Calculated properties

| Crystal | Space group | Case | Functional | Remark | Result | expt. |
|---|---|---|---|---|---|---|
| sulfur trioxide (SO$_3$) | #14 | +6.75% shear strain between [001] and [010] | r2SCAN+D3(BJ) | - | conduction-band effective mass 0.79 m₀ | - |
| Sr$_2$MgH$_6$ | #164 | +2% uniaxial strain along [11-20] | r²SCAN | - | average volume per atom 12.2 Å³/atom | - |
| Ti$_4$NbMoNi$_2$ | #123 | - | SevenNet-l3i5 (machine-learned potential) | - | lowest zone-center optical phonon frequency (negative if imaginary) 66.54 cm-1 | - |
| alpha-Bi$_2$SeO$_5$ | #39 | +3% biaxial strain in the (010) plane | PET-OMat-S+D3(BJ) (machine-learned potential) | - | average volume per atom 16.7 Å³/atom | unstrained Bi2SeO5 (Aem2): volume 15.91 Å³/atom (293 K, diffraction) |
| CoAu$_5$ | #123 | - | MACE-MPA-0 (machine-learned potential) | - | lowest zone-center optical phonon frequency (negative if imaginary) 35.78 cm-1 | - |
| MgZrCo$_2$ | #225 | - | EAM (force field) | - | B$_0$ 136 GPa | - |
| C10H12Br2CuN4O2 | P-1 | at 1 GPa | DFT-LDA | - | largest single-site spin moment (m$_{max}$) 0.443 μ_B | - |
| Ti$_3$Pd$_2$PtIn$_3$ | #189 | +2.4% uniaxial strain along [0001] | HSE | - | net spin moment 0.30 μB/atom | - |
| YMnTiSn$_2$ | #119 | - | AM05 | doubtful | net spin moment 0.29 μB/atom | - |
| TaMo2B2 | P4/mbm | +1.6% biaxial strain in the (001) plane | r²SCAN | - | average volume per atom 12.0 Å³/atom | - |
| W$_3$MoO$_{12}$ | #107 | at 6 GPa | r²SCAN | doubtful | directional harmonic mean hole mass ⟨1/m$_h$*⟩⁻¹ 1.592 m₀ | - |
| GaAlSb2 | P3m1 | - | r²SCAN | - | computed band gap 0.60 eV | - |
| C12H4I4Se2S4 | P-1 | - | r2SCAN+SOC | doubtful: it includes the strain energy of another functional's geometry | formation energy 0.24 eV atom⁻¹ | - |
| alpha-carbon monoxide | #198 | - | HSE06+D3 | - | average volume per atom 22.1 Å³/atom | - |
| Ga3Al5N7P | P3m1 | - | AM05 | - | DOS within ~0.4 eV of E$_F$ 0.061 states/eV per atom | - |
| Sc$_6$HfGeN | #216 | - | PET-OMat-S (machine-learned potential) | - | average volume per atom 20.1 Å³/atom | - |
| CsK$_5$P$_2$ | #156 | - | PBEsol+D3(BJ) | - | average volume per atom 33.3 Å³/atom | - |
| YBa2Ag3O6 | P4/mmm | - | HSE | doubtful | DOS within ~0.4 eV of E$_F$ 0.085 states/eV per atom | - |
| Cs$_2$Cu$_2$HfSe$_4$ | #21 | - | GGA-PBEsol | - | conduction-band effective mass 0.50 m₀ | - |
| ScAgSe2 | P3m1 | - | MS-PBEl | - | directional harmonic mean hole mass ⟨1/m$_h$*⟩⁻¹ 0.390 m₀ | - |
| LiCd$_2$AlTe$_4$ | #121 | - | MACE-MPA-0+D3(BJ) (machine-learned potential) | - | lowest zone-center optical phonon frequency (negative if imaginary) 36.98 cm-1 | - |
| C$_3$H$_3$BrO$_2$ | #36 | at 1 GPa | MACE-MPA-0+D3(BJ) (machine-learned potential) | - | average volume per atom 12.5 Å³/atom | C3H3BrO2 (Cmc21) at ambient pressure: volume 12.01 Å³/atom (100 K, diffraction) |
| iron monoaluminide (FeAl) | #62 | - | rev-vdW-DF2 | - | net spin moment 0.89 μB/atom | - |
| NbSn$_2$S$_6$ | #162 | - | HSE | doubtful: it includes the strain energy of another functional's geometry | formation energy -0.56 eV atom⁻¹ | - |
| CrTi$_2$HfN$_4$ | #160 | at 2 GPa | OFR2 | - | DOS within ~0.2 eV of E$_F$ 0.315 states/eV per atom; spin polarization around the Fermi energy -22.48 %; largest single-site spin moment (m$_{max}$) 2.269 μ_B | - |
| Hg$_3$Ga$_2$O$_6$ | #167 | - | SevenNet-0+D3(BJ) (machine-learned potential) | - | formation energy -0.85 eV atom⁻¹ | - |
| VNi$_2$Si | #11 | - | GGA-PBEsol | - | average volume per atom 11.3 Å³/atom | - |
| Pd$_2$PSb$_2$Cl | #4 | - | MS2 | - | DOS within ~0.4 eV of E$_F$ 0.297 states/eV per atom | - |
| Sr$_3$PtIn$_3$Sn$_2$ | #189 | +0.5% uniaxial strain along [0001] | r²SCAN | - | unit cell dimension a 7.808 Å; unit cell dimension c 4.754 Å; theoretical density 6.880 g/cc; average distance from each atom to its closest neighbor 3.060 Å; shortest Pt nearest-neighbour distance 2.976 Å; longest center-to-vertex distance in the Pt coordination polyhedron 3.154 Å | - |
| MoIrNi | #11 | - | r2SCAN+rVV10 | - | formation energy -0.21 eV atom⁻¹ | - |
| Sc$_2$CuInO$_5$ | #156 | at 3 GPa | HSE | - | computed band gap 0.18 eV | - |
| Pt6ZnSb | P4/mmm | -1.2% biaxial strain in the (001) plane | r²SCAN | - | (001) out-of-plane strain 1.509 % | - |